DFT results

* HfTi3C2N2 [I4/mmm]: r²SCAN phonon-limited resistivity at 300 K 20.2 μΩ cm
* CdZn2STe2 [I-4m2]: vdW-DF-C09 (remark: without LO-TO splitting) highest zone-center phonon 271 cm⁻¹
* Ti4AlSiC2 [P-6m2]: PBEsol (remark: without LO-TO splitting) highest zone-center phonon 657 cm⁻¹
* Ni2PdIn [P4/mmm]: r²SCAN density 10.16 g/cm³, mean distance to the nearest neighbour 2.687 Å, lattice constant a 3.835 Å, lattice constant c 3.764 Å, mean distance from the Pd site to its 12 nearest neighbours 2.695 Å
* CaSn2S3 [I4/mmm]: LDA bulk modulus 66 GPa
* CaAgRhH6 [F-43m]: r²SCAN static dielectric constant 10.7
* Cu2ZnGeTe4 [I-4], +1% (110) biaxial strain: LDA (remark: without LO-TO splitting) highest zone-center phonon 211 cm⁻¹
* LaScO3 (lanthanum scandate) [P-6m2]: MACE-MPA-0+D3(BJ) (machine-learned potential) volume 18.6 Å³ per atom; vs measured: LaScO3 (Pnma): volume = 13.31 Å³/atom (diffraction)